Simulation summary

## CuAl intermetallic [Cmme]
BEEF-vdW results
V/N: 13.8 Å³ per atom
measured: CuAl (C2/m): volume = 14.03 Å³/atom (diffraction)

## ZnSbO2F [P21/m]
rVV10 results
directionally averaged hole effective mass (harmonic mean): 1.589 m_e
isotropic shear modulus μ (Hill approximation): 27.12 GPa
modulus of elasticity (Hill average): 70.86 GPa
Voigt-Reuss-Hill Poisson ratio ν_VRH: 0.306

## copper(I) tetracyanoborate [P-43m], uniaxially strained by -3% along [001]
DFT (PBEsol) results
strain energy: 0.614 meV/atom
uniaxial stress (+ tensile, − compressive): -0.408 GPa

## Hf2AgCu [P4mm]
DFT (PBEsol) results
bulk modulus B0: 136 GPa

## Bi4Mg4Rb2KCs [I4mm], constrained to the CsKRb2Mg4Sb4 lattice
r2SCAN meta-GGA results
mean distance to the closest neighbouring atom: 3.210 angstrom
⟨d⟩ from the Bi site to its 4 NNs: 2.974 angstrom

## strontium hexafluorotitanate [R-3m], (0001) in-plane biaxial strain of -2.25%
SOGGA results
remark: without LO-TO splitting
highest-frequency Γ mode without LO–TO splitting: 635 1/cm

## InGaAl2N3As [Cm]
LDA+SOC results
theoretical Eg: 0.49 eV

## InBiO2 [P63/mmc], -3.6% biaxial strain in the (11-20) plane, other dimensions held
HSE06 hybrid DFT results
remark: without LO-TO splitting
highest-frequency Γ mode without LO–TO splitting: 619 1/cm

## potassium auride [Fm-3m]
optPBE-vdW results
V/N: 38.8 Å³ per atom

## ordered ZnSe0.6Te0.4 [Imm2]
Stillinger-Weber (force field) results
isotropic shear modulus μ (Hill approximation): 32.53 GPa
modulus of elasticity (Hill average): 85.17 GPa
Voigt-Reuss-Hill Poisson ratio ν_VRH: 0.309
polycrystalline longitudinal sound velocity: 4.661 km s⁻¹
transverse wave speed cT in a polycrystalline solid: 2.450 km s⁻¹
Debye temperature from elastic wave velocities: 278.6 K

## Zr3S3Se2Te [P3m1], (0001) in-plane biaxial strain of -2.4%
r²SCAN+D3(BJ)+SOC results
V/N: 24.0 Å³ per atom

## Ba3PbSn2O9 (barium lead tin oxide) [P-3m1]
HSE06 hybrid DFT results
theoretical lowest direct bandgap: 1.682 eV